First-principles data

formula & symmetry & case & experiment & functional & E$_{form}$ [eV per atom] \\
\hline
Zn15GeS16 & I-43m & - & - & DFT (r2SCAN) & -0.9 \\
CsAgTe & P2$_{1}$3, cubic & - & - & DFT (r2SCAN) & -0.8 \\
AlV4O8 & R3m & - & - & r²SCAN+U & -2.6 \\
LiCuO2 & P21/c & - & - & r²SCAN+U+rVV10 & -1.3 \\
KAg & Pm$\bar{3}$m, cubic & - & - & r²SCAN+rVV10 & 0.2 \\
RuTeS & Pca2$_{1}$, orthorhombic & - & - & r²SCAN+rVV10 & -0.5 \\
GaSb2SeS3Cl & P21/m & - & - & r²SCAN+rVV10 & -0.6 \\
Li$_{3}$Sr$_{2}$CuSi$_{2}$O$_{8}$ & P2$_{1}$2$_{1}$2, orthorhombic & - & - & DFT (r2SCAN) & -2.7 \\
W$_{3}$Re$_{2}$C$_{4}$ & P6$_{3}$/mmc, hexagonal & - & - & DFT (r2SCAN) & -0.1 \\
NaCa$_{11}$Sb$_{6}$ & P4/nmm, tetragonal & - & - & r²SCAN+rVV10 & -1.0 \\
magnesium rubidium phosphate & Pnma, orthorhombic & treated as non-magnetic & - & DFT (r2SCAN) & -2.7 \\
K$_{2}$Pt$_{3}$S$_{4}$ & Fmmm, orthorhombic & - & - & DFT (r2SCAN) & -0.8 \\
Sc$_{2}$Te$_{2}$Se & R$\bar{3}$m, rhombohedral & - & - & DFT (r2SCAN) & -1.5 \\
Ag$_{7}$PSe$_{6}$ & P2$_{1}$3, cubic & - & - & DFT (r2SCAN) & -0.2 \\
Ba$_{2}$OsO$_{6}$ & I4/m, tetragonal & treated as non-magnetic & - & DFT (r2SCAN) & -2.1 \\
Ac$_{4}$GaN$_{5}$ & Cmc2$_{1}$, orthorhombic & - & - & r²SCAN+rVV10 & -1.2 \\
BaSr$_{2}$Nb$_{6}$F$_{20}$ & C2/c, monoclinic & - & - & DFT (r2SCAN) & -3.3 \\
BeGaAlO$_{4}$ & Imma, orthorhombic & - & - & DFT (r2SCAN) & -2.7 \\
hafnium(III) nitride & P6$_{3}$/mmc, hexagonal & - & HfN (B1, Fm-3m): formation enthalpy -88.2 kcal/mol (298 K) & DFT-PBEsol & -1.8 \\
CsBaH$_{3}$ & Pnma, orthorhombic & - & - & DFT (r2SCAN) & -0.4 \\
Mn$_{2}$WO$_{6}$ & P4$_{2}$/mnm, tetragonal & - & - & r²SCAN+U & -2.1 \\
V$_{5}$Pd$_{51}$In$_{8}$ & I4mm, tetragonal & - & - & DFT (r2SCAN) & -0.3 \\
ZrAsN & Cmcm, orthorhombic & - & - & DFT (r2SCAN) & -1.2 \\
Cd$_{2}$GeSiP$_{4}$ & I$\bar{4}$, tetragonal & - & - & DFT (r2SCAN) & -0.2 \\
Ir$_{6}$Ge$_{2}$B & P$\bar{6}$2m, hexagonal & - & - & DFT (r2SCAN) & 0.1 \\
Ni2TiSi2O8 & C2/m & - & - & r²SCAN+U & -2.5 \\
Mn2As & R-3m & - & - & DFT (r2SCAN) & -0.3 \\
Y3MgNi2Bi4 & R3m & - & - & HSE06+D3 & -0.8 \\
Ba$_{16}$O$_{15}$(O$_{2}$) & I4/mmm, tetragonal & - & - & DFT (r2SCAN) & -2.7 \\
Ba3CaMg2Sn3 & P4/nmm & - & - & DFT (r2SCAN) & -0.7 \\
Cs$_{2}$Ca$_{6}$Ag$_{2}$SnSb$_{3}$ & P4mm, tetragonal & - & - & r²SCAN+rVV10 & -0.8 \\
δ′-Ti2N & I41/amd & - & Ti2N (P42/mnm): formation enthalpy -397.4 kJ/mol (handbook value quoted as experimental) & DFT (r2SCAN) & -1.4 \\